Simulation summary

Compound; Space group; Case; Method; Remark; Result; experiment
NbSe2Br2; C2/m; -; r²SCAN+rVV10; -; "high-frequency edge of the phonon DOS 349 cm^-1; highest LO phonon frequency at Γ 349 cm^-1; DOS-weighted average phonon frequency ωav 159 cm^-1; Debye temperature θD from the average phonon frequency 305 K; widest phononic band gap 64 cm^-1; vibrational zero-point energy 29.6 meV/atom"; -
BiGaAl2S6; C2/c; at 300 K; r²SCAN+rVV10; -; "median mean free path of heat-carrying phonons 9.4 nm; median group velocity of heat-carrying phonons 1.6 km s⁻¹; median lifetime of heat-carrying phonons 8.0 ps"; -
Ti3O3N2; Cmcm; -; DFT (r2SCAN); -; "pressure coefficient of the highest-frequency mode 4.9 cm-1/GPa; mode Grüneisen parameter of the highest-frequency phonon 1.27; minimum of −∂ln ωi/∂ln V over modes with ωi ≥ 50 cm-1 -2.0; B0 195 GPa"; -
MgHgS2; P3m1; at 300 K; DFT (r2SCAN); -; "frequency ω at which the normalized cumulative κL reaches 50% 98 cm^-1; frequency ω at which the normalized cumulative κL reaches 90% 149 cm^-1"; -
Sr2AgAuO4; C2/m; at 300 K; DFT (r2SCAN); -; "cubic anharmonic force as a percentage of the harmonic force at classical thermal displacements 21; four-phonon percentage of the total scattering rate of heat-carrying phonons 8; percentage of lattice thermal conductivity from wave-like tunnelling 3"; -
La2TiO5; Pnma; electrons; r²SCAN+SOC; -; "S (600 K, doping 1e+18 cm⁻³) -728 μV/K; S (600 K, doping 1e+19 cm⁻³) -530 μV/K; S (600 K, doping 1e+20 cm⁻³) -332 μV/K; S (600 K, doping 1e+21 cm⁻³) -139 μV/K"; -
BeCdSn2As4; I-42m; -; r²SCAN+rVV10 and r²SCAN; signs depend on the cell's orientation; "piezoelectric stress coefficient e14 -0.01 C/m2; piezoelectric stress coefficient e36 0.09 C/m2"; -
CaWO4; P2/c; -; DFT (r2SCAN); -; V/N 13 Å³ per atom; CaWO4 (I41/a): volume 13.03 Å³/atom (diffraction)
BiRuTe; P21/c; -; DFT (r2SCAN); -; "root-mean-square displacement of tellurium atoms along a at 298 K 0.066 Å; rms displacement of Te along the b axis at 298 K 0.064 Å; √⟨u_c²⟩ of Te at 298 K 0.065 Å"; -
Sr3Hf2O7; Ccce; conduction electrons; r²SCAN+SOC; -; "S (600 K, doping 1e+18 cm⁻³) -657 μV/K; S (600 K, doping 1e+19 cm⁻³) -460 μV/K; S (600 K, doping 1e+20 cm⁻³) -269 μV/K; S (600 K, doping 1e+21 cm⁻³) -112 μV/K"; -
C5H9N2O8Y; C2221; -; DFT (r2SCAN); signs depend on the cell's orientation; nonlinear optical coefficient d14 -0.29 pm/V; -
ZnAl2S4; Fd-3m; at 600 K; DFT (r2SCAN); -; "frequency ω at which the normalized cumulative κL of 100 nm grains reaches 50% 83 cm^-1; frequency ω at which the normalized cumulative κL of 100 nm grains reaches 90% 232 cm^-1"; -
Pt9Cu3B5; P-62m; conduction electrons; HSE06+SOC; -; "maximum PF/τ at 300 K 3.3 ×10¹⁰ W/(m K² s); maximum PF/τ at 600 K 7.9 ×10¹⁰ W/(m K² s); maximum PF/τ at 900 K 11 ×10¹⁰ W/(m K² s)"; -
In2AlAs3; I-4m2; -; r²SCAN and r²SCAN+rVV10; signs depend on the cell's orientation; "electro-optic coefficient r51 -2.23 pm/V; electro-optic coefficient r13 -1.84 pm/V"; -
GaTiTaO6; P42nm; -; DFT (r2SCAN); has imaginary modes; "ion-clamped dielectric constant 5.48; optical index n 2.34; Δn 0.149; normal-incidence reflectance below the band gap 0.161; electronic polarisability 13.7 Å³ per formula unit; highest longitudinal-optic (LO) polar mode frequency 823 cm^-1"; -
SrCa3Ge2; Pmc21; at 300 K; DFT (r2SCAN); -; "lattice thermal conductivity 1.3 W/(m K); lattice contribution to thermal conductivity in the isotopically pure limit 1.3 W/(m K); polycrystalline lattice thermal conductivity (100 nm grain size) 1.1 W/(m K); lattice heat diffusivity 0.97 mm²/s; constant-volume volumetric heat capacity ρc_v 1.36 MJ/(m³ K); anharmonic linewidth/frequency (heat-capacity-weighted, %) 2.0"; -